crystal	space group	functional	remark	result	experiment
monoclinic Ag₄AsClO₄	P2₁	HSE06 hybrid DFT	-	theoretical least direct gap 1.78 eV	-
orthorhombic manganese iron gallium oxide MnFeGaO₄	Imma	r2SCAN+U	-	theoretical least direct gap 1.12 eV	-
tetragonal barium yttrium tantalum oxide Ba₂YTaO₆	I4/m	r2SCANh	-	theoretical least direct gap 4.94 eV; density 7.09 g/cm³; energy above competing phases -87 meV/atom	Ba2YTaO6 (Fm-3m): band gap 4.6 eV (powder, diffuse reflectance)
cubic O₆SiSnSr₂	Fm3̄m	r2SCANh	-	theoretical least direct gap 3.72 eV; theoretical band gap with spin-orbit coupling 3.72 eV; density 6.15 g/cm³; energy above competing phases 131 meV/atom	-
hexagonal cesium potassium mercury selenide Cs₃KHgSe₃	P6̄2c	HSE06 hybrid DFT	-	theoretical least direct gap 2.55 eV	-
PrOBr	P4/nmm	DFT (PBE)	4f levels left out	theoretical least direct gap 4.58 eV	-
tetragonal cesium ytterbium chloride Cs₂YbCl₄	I4/mmm	HSE06 hybrid DFT	-	theoretical least direct gap 2.83 eV	-
hexagonal potassium cadmium phosphide KCdP	P6₃/mmc	HSE06 hybrid DFT	-	theoretical least direct gap 1.11 eV	-
trigonal I₂MgO₆	P3̄	HSE06+D3	-	theoretical least direct gap 5.35 eV; density 5.19 g/cm³	-
orthorhombic potassium sodium thallium oxide K₂Na₃TlO₄	Ibam	r2SCAN meta-GGA	-	theoretical least direct gap 1.65 eV	-
SrMnO3	Pm-3m	r2SCAN meta-GGA	-	theoretical least direct gap 0.96 eV	SrMnO3 (4H hexagonal perovskite, P63/mmc): band gap 2.5 eV (film, UV-Vis transmission)
monoclinic rubidium gold selenide RbAuSe₂	C2/c	HSEsol	-	theoretical least direct gap 1.68 eV; theoretical band gap with spin-orbit coupling 1.63 eV; density 5.75 g/cm³; energy above competing phases 71 meV/atom	-
NaBaPtH3	P63/mmc	HSE06 hybrid DFT	-	theoretical least direct gap 2.51 eV; density 6.09 g/cm³; energy above competing phases 26 meV/atom	-
ZrICl2	Pmmn	HSE06 hybrid DFT	-	theoretical least direct gap 1.17 eV	-
stannite Cu2CdGeSe4	I-42m	HSE06 hybrid DFT	-	theoretical least direct gap 0.85 eV	band gap 1.2 eV (α, stannite type)
orthorhombic BiBrCdO₂	Cmcm	HSE06 hybrid DFT	-	theoretical least direct gap 3.00 eV; theoretical band gap with spin-orbit coupling 2.83 eV	BiBrCdO2 (alloy, I4/mmm): band gap 2.76 eV (nanostructure, diffuse reflectance)
TlAgSe	Pnma	HSE06 hybrid DFT	-	theoretical least direct gap 1.19 eV	-
Ca3BiO3I3	P21/m	HSE06 hybrid DFT	-	theoretical least direct gap 4.79 eV	-
rhombohedral O₆Pd₃Te	R3̄m	HSE06+D3	-	theoretical least direct gap 2.37 eV; density 6.74 g/cm³	-
orthorhombic calcium scandium thorium oxide CaSc₂ThO₆	Pmn2₁	HSE06 hybrid DFT	-	theoretical least direct gap 5.94 eV	-
orthorhombic yttrium gallium sulfide Y₃GaS₆	Cmc2₁	HSE06 hybrid DFT	-	theoretical least direct gap 3.11 eV	band gap 2.88 eV (powder, optical absorption edge)
orthorhombic lithium copper selenide Li₃CuSe₂	Ibam	HSE06 hybrid DFT	-	theoretical least direct gap 3.15 eV	-
K2ThF6	P-62m	HSE06 hybrid DFT	-	theoretical least direct gap 8.98 eV	-
rhombohedral Ba₂OS	R3̄m	HSE06 hybrid DFT	-	theoretical least direct gap 3.18 eV	-
delafossite AgN₂Ta	-	HSE06 hybrid DFT	-	theoretical least direct gap 2.09 eV	-
rhombohedral As₂Ba₂Cd₂Se	R3̄m	DFT (PBE)	-	theoretical least direct gap 0.51 eV	-
tetragonal rubidium silver arsenide RbAg₂As	I4₁/amd	HSE06 hybrid DFT	-	theoretical least direct gap 0.90 eV	-
Y2CoMnO6	P21/c	DFT (PBE)	-	theoretical least direct gap 0.35 eV	-
CsSbBr6	C2/c	HSE06 hybrid DFT	-	theoretical least direct gap 2.06 eV	-
orthorhombic barium palladium sulfide BaPdS₂	Cmcm	HSE06 hybrid DFT	-	theoretical least direct gap 1.31 eV	-
rhombohedral sodium bismuth titanium oxide NaBiTi₂O₆	R3	HSE06 hybrid DFT	-	theoretical least direct gap 4.28 eV; density 6.01 g/cm³; energy above competing phases 16 meV/atom	Bi0.5Na0.5TiO3 (rhombohedral perovskite, R3c): band gap 3.3 eV; Na0.5Bi0.5TiO3 (alloy, rhombohedral perovskite, R3c): density 6.01 g/cm³ (ceramic, X-ray density, powder XRD Rietveld)
orthorhombic cesium lithium vanadium sulfide Cs₂LiVS₄	Fddd	HSE06 hybrid DFT	-	theoretical least direct gap 2.62 eV	-